Task: estimate the r2SCAN+D3(BJ) result for trigonal Sr₂SCl₂ (No. 164).
Answer: mean atomic volume 28.3 A^3/atom

As measured, unstrained Rh (Fm-3m) has a volume of 13.75 Å³/atom (diffraction).
Task: estimate the r2SCAN result for hexagonal Rh (No. 194) ((0001) biaxial strain, ε = +2%).
Answer: mean atomic volume 14.1 A^3/atom

Task: estimate the HSE06 result for trigonal IrCu₂Al₃ (No. 164).
Answer: mean atomic volume 13.3 A^3/atom

Task: estimate the HSE06 result for orthorhombic Ta₂NbWRu₂ (No. 65) (uniaxially strained by +1.5% along [001]).
Answer: mean atomic volume 16.0 A^3/atom

Q: What does PBEsol give for rhombohedral Nb₂InC (No. 166)?
A: The mean atomic volume is 15.6 A^3/atom.

Q: What does r2SCAN give for Hf3TiN (Pm-3m)?
A: The mean atomic volume is 17.5 A^3/atom.

Q: What does PET-OMAD-S (machine-learned potential) give for tetragonal GeC (No. 136)?
A: The mean atomic volume is 12.5 A^3/atom.

Task: estimate the r2SCAN result for trigonal BaCaAg₂P₂ (No. 164).
Answer: mean atomic volume 23.3 A^3/atom

In the lab, ZnS (F-43m) shows a volume of 19.09 Å³/atom (diffraction).
Q: What does vdW-DF3-opt1 give for zinc-blende ZnS (F-43m)?
A: The mean atomic volume is 19.3 A^3/atom.

Q: What does PBEsol give for In5PSb4 (I-4)?
A: The mean atomic volume is 32.5 A^3/atom.

Experimentally, unstrained FeSi2 (P4/mmm) has a volume of 12.47 Å³/atom (diffraction).
Task: estimate the HSE06 result for gamma-FeSi₂ ((001) biaxial strain, ε = +1.2%).
Answer: mean atomic volume 12.6 A^3/atom

Task: estimate the BEEF-vdW result for cubic Ta₃VPt₄Al₄ (No. 215).
Answer: mean atomic volume 18.3 A^3/atom